* NaCuNb2O6 [R3]: revTPSS calculated VBM–CBM gap 0.86 eV
* defect chalcopyrite cadmium selenogallate, +0.75% isotropic strain within the (110) plane: GGA-PBE electron effective mass m* 0.14 m0 [experiment: unstrained CdGa2Se4 (I-4): electron mass 0.14 m_e (single crystal, 13 K, analysis of measured exciton spectra)]
* ZrTiCo2P2 [P-4m2]: BLYP E_f -0.93 eV/atom
* ordered In0.75Al0.25P [P3m1]: PET-OMAD-S (machine-learned potential) elastic stiffness c44 27.29 GPa, ν_H 0.300, empirically estimated Vickers hardness 4.817 GPa, longitudinal wave speed c_L in a polycrystal 5.114 km s⁻¹, S-wave velocity of the polycrystalline material 2.735 km s⁻¹, Θ_D (elastic) 314.8 K